crystal  symmetry  system  theory  remark  result  expt.
ScNi4Cu  No. 216  neutral V_Ni, 24 atoms per supercell  HSE06 hybrid DFT  -  spin polarization P close to the Fermi level -26.15 %; net spin magnetization integrated over the cell 6.548 μB; largest atomic spin magnetic moment 0.758 μB  -
ZrNi5Zn7  C2  neutral Zn vacancy (next to 5 Ni, 8 Zn and 1 Zr), 26-atom cell  r2SCAN meta-GGA  -  density of states within about 0.4 eV of the Fermi energy 0.557 states/eV per atom  -
TaPtTe5  No. 63  neutral Te_Pt, 42 atoms per supercell  r²SCAN+D3(BJ)  -  average outward relaxation of the first-neighbor shell around the defect 0.231 Å; displacement d_max of the most displaced host atom 0.238 Å  -
ZnCuO2  P4/mmm  -  r2SCAN meta-GGA  -  calculated electronic band gap 0.00 eV  -
WMo2O8  -  neutral V_Mo in a sheet, 33 atoms per supercell  optPBE-vdW  doubtful: a missing or small moment may come from starting with too little spin, or none  WF 6.29 eV  -
Hf2TiS6  -  neutral S vacancy in a sheet, 36-atom cell  r²SCAN+D3(BJ)  -  calculated max. energy gap near EF 1.233 eV; calculated gap between the highest occupied and lowest unoccupied levels 0.104 eV  -
CsLiTlBi  R3m  (11-20) surface, 7.3 Å film  DFT (PBEsol)  -  surface formation energy 0.32 J m⁻²  -
SbS2  -  Bi substituting for S (next to 1 Sb) in a sheet, 1 in 20  DFT (PBEsol)  -  net spin magnetization integrated over the cell 0.999 μB; largest atomic spin magnetic moment 0.181 μB  -
VAlO3  P21/m  (010) surface, 12.2 Å film  HSE06 hybrid DFT  not the ground state  largest atomic spin magnetic moment 1.678 μB  -
ZrMo2Se4Te2  -  sheet  DFT-LDA  doubtful  WF 5.02 eV  -
LaPdMnGe2  I-4m2  (100) surface, 6.4 Å film  HISS  -  WF 3.88 eV  -
HfMn4Ga  No. 216  neutral V_Hf, 24 atoms per supercell  HSE06 hybrid DFT  -  density of states within about 0.4 eV of the Fermi energy 0.364 states/eV per atom; spin polarization P close to the Fermi level 1.12 %; net spin magnetization integrated over the cell 53.85 μB; largest atomic spin magnetic moment 3.569 μB  -
WMo2ReS8  Cm  -  r²SCAN+D3(BJ)  -  density of states within about 0.4 eV of the Fermi energy 0.423 states/eV per atom  -
SnGe2Si4  No. 44  neutral V_Si (site 7 of 8), supercell size: 28 atoms, reference: pure elements  optB88-vdW  doubtful: it includes the strain energy of another functional's geometry  defect formation energy 1.74 eV  -
Ni5GeS2  No. 139  2D sheet, 2 layers thick  r²SCAN+rVV10  -  density of states within about 0.2 eV of the Fermi energy 0.604 states/eV per atom  -
PbFAt  -  Ag_Pb in a sheet, on 1 of 8 sublattice sites  DFT (PBEsol)  -  calculated max. energy gap near EF 1.333 eV; calculated gap between the highest occupied and lowest unoccupied levels 0.000 eV  -
AlN  P42/mnm  Ga substituting for Al, 1 in 32  r2SCAN meta-GGA  -  energy of substitution 2.05 eV  -
orthorhombic indium orthovanadate  -  -  r2SCAN meta-GGA  -  formation energy from the elements -2.31 eV atom⁻¹  -
ScSbS2  No. 15  -  HSE06 hybrid DFT  -  volume per atom 23.7 Å³ per atom  -
YScGa  -  (100) film, about 8 Å thick (on the ordered crystal's own axes), with Al for the outermost Ga  DFT-LDA  -  density of states within about 0.2 eV of the Fermi energy 1.480 states/eV per atom  -
HfNi2Si2  No. 139  Pd_Si, dopant: Pd, 10%  HSE06 hybrid DFT  -  density of states within about 0.4 eV of the Fermi energy 0.424 states/eV per atom  -
Ta2WGe6  No. 21  (001) surface, 20.1-Å-thick slab  SCAN+rVV10  doubtful: it includes the strain energy of another functional's geometry  surface formation energy 1.92 J m⁻²  -
LaNiBi  No. 194  P_Bi, on 1 of 12 sublattice sites  DFT (PBEsol)  doubtful: the cells may differ in a second way, such as a distortion that only some of them made, so their differences needn't come from the stated change  density of states within about 0.4 eV of the Fermi energy 0.590 states/eV per atom  -
Ni3Cu4  No. 12  (100) surface, 5.4-Å-thick slab  r²SCAN+rVV10  -  surface formation energy 2.50 J m⁻²  -
La2AsTe  P4/mmm  (110) surface, 9.4 Å film  AM05  doubtful: it includes the strain energy of another functional's geometry  surface formation energy 0.49 J m⁻²  -
Zr2Ag3  No. 139  (110) surface, 7.1-Å-thick slab  HSE03  doubtful: it includes the strain energy of another functional's geometry  surface formation energy 1.47 J m⁻²  -
Sr2Mg2AgAu3Zn2  No. 5  -  DFT (PBEsol)  -  average distance from Ag to its 5 nearest neighbors 2.808 Å; average distance from Au to its 5 nearest neighbors 2.780 Å  -
TaNb8  -  slab cut parallel to the (100) plane, approx. thickness 10 Å, Hf instead of the outermost Nb  DFT (PBEsol)  -  WF 3.47 eV  -
LaRh2P2  No. 129  (100) surface, 10.4-Å-thick slab  HSE06 hybrid DFT  -  density of states within about 0.2 eV of the Fermi energy 0.253 states/eV per atom  -
rhombohedral barium metatitanate  No. 160  -  r2SCAN meta-GGA  -  bulk modulus B 115 GPa  bulk modulus 124 GPa (rhombohedral perovskite, 175 K, high-pressure neutron powder diffraction)
Li2RaSiS4  I-42m  (100) surface, 13.2 Å film  r2SCAN meta-GGA  -  electron affinity 2.91 eV  -
eldfellite (NaFeS2O8)  -  neutral Fe_S, 36 atoms per supercell  r²SCAN+rVV10  not the ground state  net spin magnetization integrated over the cell 17 μB; largest atomic spin magnetic moment 4.054 μB  -